First-principles data

Within LDA, Zn2SeTe in Cm is found to have a cell volume per atom of 25 Å³/atom.

Mn2FeCo in P4/mmm was studied in MEAM (force field), where its shear modulus (VRH average) equals 54.59 GPa, its Hill-averaged Young's modulus equals 147.6 GPa, its elastic constant C11 equals 189.9 GPa, its elastic constant C12 equals 156.9 GPa, its elastic constant C13 equals 146.6 GPa and its elastic constant C33 equals 212.1 GPa.

Within r2SCAN, V5B2Si in I4/mcm is found to have a cell length a of 5.758 Å, a c-axis lattice parameter of 10.71 Å, a D_calc of 5.696 g/cm3, a mean nearest-neighbour (NN) spacing of 2.177 Å, a shortest Si–neighbor distance in the first coordination shell of 2.455 Å and a maximum first-shell Si–neighbour separation r_max of 2.677 Å. As measured, it has a = 5.81, c = 10.79 Å (T2, X-ray powder diffraction).

Within PBE+D3(BJ), Tl in Fm-3m (remark: doubtful) is found to have an E − E_hcp of 21.05 meV/atom.

PbGeSSe in R3m was studied in vdW-DF-cx (remark: without LO-TO splitting), where its ω_max(Γ) equals 203 cm^-1.

Within GFN1-xTB (tight binding), PbGe7 in Pmm2 is found to have a cell volume per atom of 26 Å³/atom.

Within r2SCAN, BaMn4O6 in P-4m2 is found to have a magnetic moment per atom of 0.1 μB per atom.

Within PBEsol, Be3ZnO3Se in Pm (+0.75% uniaxial deformation along [100]) is found to have a cell volume per atom of 11 Å³/atom.

LaYO3 (lanthanum yttrium oxide) in P3m1 ((0001) plane strained biaxially by +3%, remaining dimensions unchanged) was studied in PBEsol, where its total (electronic + ionic) dielectric constant equals 29. Experiment gives LaYO3 (Pnma) a static permittivity of 29 (film, La2O3 and Y2O3 combined 1:1).

Within r2SCAN, PtBrCl in Cc is found to have a calculated energy band gap of 1.0 eV.

MnFe4Pd2Ni3 in P4mm (+2.25% uniaxial strain along [100], other dimensions held) was studied in PET-OMat-S (machine-learned potential), where its ΔE vs. the undeformed cell equals 4.137 meV/atom and its axial stress under uniaxial loading (tensile positive) equals 4.114 GPa.

W2Mo in Fmmm (-3% uniaxial deformation along [100]) was studied in PBE, where its N(E) within ~0.2 eV of E_F equals 0.535 states/eV per atom, its ΔE vs. the undeformed cell equals 18.96 meV/atom and its axial stress under uniaxial loading (tensile positive) equals -12.66 GPa.

Within MACE-MPA-0 (machine-learned potential), Cu2O in Pn-3m is found to have a shear modulus (VRH average) of 8.61 GPa, a Hill-averaged Young's modulus of 25.20 GPa, an elastic constant C11 of 130.9 GPa, an elastic constant C12 of 107.3 GPa, an elastic constant C44 of 6.96 GPa and a Poisson's ratio (Hill) of 0.464. When Cu2O (Pn-3m) is measured, the shear modulus is 10.3 GPa (Cu2O type, 293 K, Hill average from single-crystal elastic constants, ultrasonic pulse), the Young's modulus is 30.12 GPa (cuprite, 293 K), the C11 is 121 GPa (cuprite, simple cubic, quoted earlier experiment), the C12 is 105 GPa (cuprite, simple cubic, quoted earlier experiment), the C44 is 13.6 GPa (cuprite, 293 K) and the Poisson's ratio is 0.454 (single crystal, ultrasonic).

Within PBE, Sc3AlN4 in R-3m (-1.5% uniaxial deformation along [11-20]) (remark: doubtful: the gap is so narrow that the bands may be inverted) is found to have a reciprocal of the direction-averaged inverse hole effective mass of 0.406 mₑ.

Within PBEsol, skutterudite rhodium triantimonide (remark: doubtful: it includes the strain energy of another functional's geometry) is found to have an enthalpy of formation of -0.4 eV/atom. When it is measured, the formation enthalpy is -140 kJ/mol (give or take 0.022, by direct synthesis calorimetry).

NiAgCu2 in P2 was studied in SevenNet-0 (machine-learned potential), where its shear modulus (VRH average) equals 32.25 GPa, its Hill-averaged Young's modulus equals 89.34 GPa, its Poisson's ratio (Hill) equals 0.385, its polycrystalline longitudinal sound velocity equals 4.318 km s⁻¹, its S-wave velocity of the polycrystalline material equals 1.866 km s⁻¹ and its Debye characteristic temperature from elastic data equals 265.8 K.